revTPSS gives rutile iron dioxide a magnetization M of 0.00 Bohr magnetons per atom.
In the lab, CoTe (NiAs type, P63/mmc) shows a formation enthalpy of -37.6 kJ/mol (298 K). r2SCAN+rVV10 predicts that cobalt(II) telluride (P4/nmm, tetragonal) has a formation energy of 0.01 eV atom⁻¹.
r2SCAN+rVV10 gives NiSnSb<sub>2</sub>S<sub>6</sub> (P2<sub>1</sub>/c, monoclinic) an atomic volume of 21.8 Å³ per atom.
G0W0 from r2SCAN (with r2SCAN's spin-orbit coupling added) gives Ga<sub>2</sub>TeSe<sub>2</sub> (I4<sub>1</sub>md, tetragonal) a calculated minimum direct band gap (G0W0+SOC) of 2.90 eV and a calculated direct QP gap minus fundamental QP gap (G_0W_0, SOC included) of 0.10 eV.
the learned potential PET-MAD, at its own relaxed structure and not DFT's predicts that CaCu<sub>4</sub>O<sub>3</sub> (P-4m2, tetragonal) has a MLIP-relaxed volume of 18.28 Å³ per atom, a formation energy ΔE<sub>f</sub> with structures relaxed and evaluated by a machine-learned interatomic potential of -0.933 eV atom⁻¹ and an energy relative to competing phases from a machine-learning potential at its own optimized geometries of 261 meV/atom.
r2SCAN+U gives AlCoMgCu$_{4}$Cs$_{4}$F$_{24}$ (P2/m) (remark: the magnetic order is undecided) a magnetization M of 0.11 Bohr magnetons per atom.
r2SCAN+rVV10 gives GaCrGeS<sub>5</sub> (P2/c, monoclinic) a formation energy of -0.71 eV atom⁻¹.
r2SCAN gives lanthanum yttrium oxide (Cm, monoclinic) a bulk modulus K of 140 GPa.
r2SCAN gives the (0001) facet of In<sub>6</sub>ReO<sub>12</sub> (R-3, rhombohedral) a surface energy σ of 0.75 J/m2.
the RPA on formation and cohesion (on r2SCAN's orbitals) predicts that BeB2C2 (Pm) has an ACFDT-RPA formation energy of -0.16 eV atom⁻¹ and a RPA cohesive energy of 5.88 eV atom⁻¹.
r2SCAN+U+rVV10 predicts that Cu<sub>2</sub>OF<sub>2</sub> (C2/c, monoclinic) has a shear modulus of 30 GPa and an E of 84 GPa.
r2SCAN+U gives Zn<sub>2</sub>CoF<sub>6</sub> (Cmmm, orthorhombic) a highest magnetic moment on any atom of 2.64 μB, a magnetization of 0.00 T and an energy of the lowest non-ferromagnetic order relative to the ferromagnetic state of -7 meV per magnetic atom.
r2SCAN+rVV10 gives Zr<sub>2</sub>SnO<sub>5</sub> (Cmcm, orthorhombic) a formation energy of -2.97 eV atom⁻¹.
In the lab, NaCdAs (Pnma) shows a volume of 22.71 Å³/atom (diffraction). r2SCAN+rVV10 predicts that NaCdAs (P6<sub>3</sub>mc, hexagonal) has an atomic volume of 21.8 Å³ per atom.
r2SCAN+rVV10 gives ScNbF<sub>7</sub> (Fmmm, orthorhombic) an atomic volume of 16.4 Å³ per atom.
r2SCAN+rVV10 predicts that Ag2CuSbO4 (P1) (remark: the magnetic order is undecided) has a magnetization M of 0.10 Bohr magnetons per atom.
r2SCAN gives GdSc<sub>3</sub>O<sub>6</sub> (Pc, monoclinic) a mass density of 5.30 g/cm^3, an energy relative to competing phases of 35 meV/atom and an E<sub>coh</sub> of 7.11 eV atom⁻¹.
PBEsol gives the (102) facet of Fe<sub>4</sub>Be<sub>3</sub>Si (I4/mcm, tetragonal) a surface energy σ of 2.77 J/m2.
r2SCAN+U predicts that NiOs<sub>2</sub>O<sub>6</sub> (P4<sub>2</sub>/mnm, tetragonal) has a mass density of 9.24 g/cm^3 and an energy relative to competing phases of -50 meV/atom.
r2SCAN gives MgNb<sub>3</sub>Fe<sub>8</sub> (P3m1, trigonal) a bulk modulus K of 142 GPa.
r2SCAN gives SrTaSO<sub>7</sub> (P1, triclinic) a highest magnetic moment on any atom of 0.56 μB, a magnetization of 0.00 T and an energy of the lowest non-ferromagnetic order relative to the ferromagnetic state of -5 meV per magnetic atom.
r2SCAN predicts that VNiC (P-1) has a mass density of 7.06 g/cm^3, an energy relative to competing phases of 76 meV/atom, an E<sub>coh</sub> of 5.97 eV atom⁻¹ and an electronic DOS g(E<sub>F</sub>) of 0.73 per eV per atom.
r2SCAN+rVV10 predicts that In<sub>2</sub>Ge<sub>2</sub>Te<sub>5</sub> (Pm, monoclinic) has a magnetization M of 0.00 Bohr magnetons per atom.
r2SCAN predicts that Zr<sub>6</sub>SnSi<sub>2</sub> (Pnnm, orthorhombic) has a mass density of 6.20 g/cm^3, an energy relative to competing phases of 194 meV/atom, an E<sub>coh</sub> of 5.75 eV atom⁻¹ and an electronic DOS g(E<sub>F</sub>) of 0.86 per eV per atom.
HSE06, with r2SCAN's spin-orbit correction gives LiCuAl<sub>2</sub>Te<sub>4</sub> (I-4, tetragonal) (light: 450, lifetime: 1, gap: HSE06, bands: semilocal) a calculated absorber band gap in the cell of 2.47 eV.
a photovoltaic cell's simulation (drift-diffusion, with HSE06's gap and AMSET on r2SCAN's bands) gives chalcopyrite CdSiAs2 (I-42d) (light: lamp, lifetime: 1, gap: HSE06, bands: semilocal) a photovoltaic efficiency η under lamplight of 19.3 %, an open-circuit photovoltage under lamp light of 0.56 V, a short-circuit responsivity under the lamp spectrum of 474 mA/W and a fill factor (FF) under the lamp of 72 %.
r2SCAN predicts that La<sub>2</sub>ScNiPt<sub>2</sub>C<sub>4</sub> (Pm, monoclinic) has a formation energy of -0.57 eV atom⁻¹.
r2SCAN+U predicts that the (001) facet of Sr<sub>3</sub>LaMo<sub>3</sub>O<sub>12</sub> (P-1, triclinic) has a surface energy σ of 0.57 J/m2.
HSE06 gives Pt12(BF4)(PO4)(SO4)10 (P2) a calculated electronic band gap E<sub>g</sub> with SOC included of 1.39 eV.
Measurements on NiS (hexagonal NiAs-type, low-temperature phase, P63/mmc) find a band gap of 0.15 eV (single crystal, optical reflectivity). r2SCAN+DMFT at 600 K with a fixed double counting, paramagnetic predicts that α-NiS (P63/mmc) (double counting: fixed, bands: r2scan, kelvin: 600) has a DMFT gap in the paramagnetic phase of 0.0 eV, a max. long-lived local moment m<sub>z</sub> (DMFT, PM phase) of 0.23 μB and a largest single-axis instantaneous local moment from dynamical mean-field theory of 1.10 μB.
r2SCAN+U gives vanadium dioxide(M1) (P2<sub>1</sub>/c, monoclinic) a shear modulus of 100 GPa and an E of 257 GPa.
r2SCAN gives the (100) surface of CuAuGa2Al2 (P4mm) a workfunction of 4.42 eV.